Simulation summary

With r²SCAN, we obtain for orthorhombic AlSbO₄ (space group #65) (lattice fixed to that of AlAsO₄) a computed E_gap of 4.28 eV.

Calculations on MgTi2O4 (space group Cmcm) with HSE yield a computed E_gap of 0.00 eV.

Calculations on hexagonal MoB₂ (space group #194) with HSE yield a computed E_gap of 0.00 eV. In the lab, MoB2 (phase not stated) shows a band gap of 0 eV (a metal, no gap).

Calculations on B11 TiAg with HSE yield a computed E_gap of 0.00 eV.

Calculations on hexagonal Hf₂CuC (space group #194) with HSE yield a computed E_gap of 0.00 eV.

With LDA, we obtain for hexagonal YPd₂Al₃ (space group #191) a computed E_gap of 0.00 eV.

Calculations on trigonal Al₃PSb₂ (space group #156) ([0001] axis strained uniaxially by -0.8%) with LC-ωPBE yield a computed E_gap of 5.44 eV.

With HSE, we obtain for Ta2VMo3 (space group P4/mmm) (on the lattice of Ta2NbMo3) a computed E_gap of 0.00 eV.

Calculations on hexagonal ZrNiSb (space group #186) with PBEsol+DMFT yield a computed E_gap of 0.00 eV.

With TASK, we obtain for tetragonal CsNa₂SbO₄ (space group #121) a computed E_gap of 4.44 eV.

Calculations on NaNbO2 (space group P63/mmc) with GW (G0W0@r2SCAN) yield a computed E_gap of 2.26 eV.

Calculations on monoclinic Li₂Ga₂Se₃Te (space group #5) with r²SCAN yield a computed E_gap of 2.49 eV.

Calculations on tetragonal YTiO (space group #129) (lattice fixed to that of ScTiO) with HSE yield a computed E_gap of 0.00 eV.

Calculations on monoclinic Cd₂SiGeP₂Bi₂ (space group #5) with HISS yield a computed E_gap of 0.47 eV.

Calculations on trigonal In₃AlN₃As (space group #156) with HISS yield a computed E_gap of 0.00 eV.

With HSE12s, we obtain for tetragonal CoPt₂Cu (space group #123) a computed E_gap of 0.00 eV.

Calculations on 3R-MoSe₂ ((0001) in-plane biaxial strain of +1.2%) with rev-vdW-DF2 yield a computed E_gap of 0.80 eV. As measured, MoSe2 (3-layer polytype, R3m) has an optical gap of 1.51 eV (nanostructure, 2 layers, photoluminescence).

Calculations on trigonal CoCu₂In₂ (space group #156) (under 16 GPa) with GGA-PBEsol yield a computed E_gap of 0.00 eV.

Calculations on trigonal Tl₄Bi (space group #164) with HSE yield a computed E_gap of 0.00 eV.

Calculations on Sr2LaSbO6 (space group C2/m) with GW (G0W0@HSE06) yield a computed E_gap of 6.07 eV.

Calculations on cubic Ti₃Sn (space group #221) ((001) in-plane biaxial strain of +0.8%) with PBEsol+DMFT yield a computed E_gap of 0.00 eV.

Calculations on rhombohedral Na₅Al₂ (space group #166) with GGA-PBEsol yield a computed E_gap of 0.00 eV.

With GGA-PBEsol, we obtain for monoclinic InGa₃Al₂Sb₆ (space group #8) (remark: doubtful: the gap is so narrow that the bands may be crossed or inverted) a computed E_gap of 0.11 eV.

With HSE, we obtain for rhombohedral SrPdH₆ (space group #166) ([0001] axis strained uniaxially by -0.75%) a computed E_gap of 2.73 eV.

With HSE, we obtain for trigonal NbV₃CN₃ (space group #156) a computed E_gap of 0.00 eV.

Calculations on tetragonal Cu₂HgSiSe₄ (space group #121) with PBEsol+SOC yield a computed E_gap of 0.00 eV.

With HSE, we obtain for wurtz-stannite ZnCu₂SiS₄ a computed E_gap of 2.65 eV. Measurements on it find a band gap of 2.99 eV (wurtz-stannite, indirect, E perpendicular to c, extrapolated to 0 K).

With HSE, we obtain for rhombohedral InGa₄As₅ (space group #160) a computed E_gap of 0.80 eV. Experiment gives Ga0.8In0.2As (alloy, F-43m) a band gap of 1.13 eV (film, 300 K, direct, epitaxial single crystal on (100) GaAs, n = 1e17 to 1e18 cm-3, electroreflectance).

Calculations on TiRh2Zn (space group Pmmm) with rev-vdW-DF2 yield a computed E_gap of 0.00 eV.

Calculations on monoclinic GaAl₃As₂BiSb (space group #8) with WC yield a computed E_gap of 0.00 eV.

With r2SCAN0, we obtain for orthorhombic InAl₃P₂Sb₂ (space group #38) a computed E_gap of 1.72 eV.

With HSE, we obtain for trigonal V₄CP₂N (space group #164) a computed E_gap of 0.00 eV.